Computed values

Q: What does PET-OMat-S (machine-learned potential) give for body-centered cubic Mo ((001) in-plane biaxial strain of +0.75%)?
A: The V/N is 15.9 Å³ per atom.
Measurements on unstrained Mo (Im-3m) find a volume of 15.57 Å³/atom (diffraction).

Task: estimate the EAM (force field) result for Fe3Co5 [Pm] (remark: doubtful).
Answer: lowest zone-centre optic mode frequency (negative when imaginary) 39.96 cm-1

Task: estimate the DFT-PBEsol result for ordered Hf0.5Zr0.5Se2 [I-4m2] (under an applied pressure of 1.5 GPa).
Answer: lowest zone-centre optic mode frequency (negative when imaginary) 27.11 cm-1

Task: estimate the DFT-PBEsol result for LaYAl2O6 [I-42m].
Answer: theoretical smallest direct gap 3.594 eV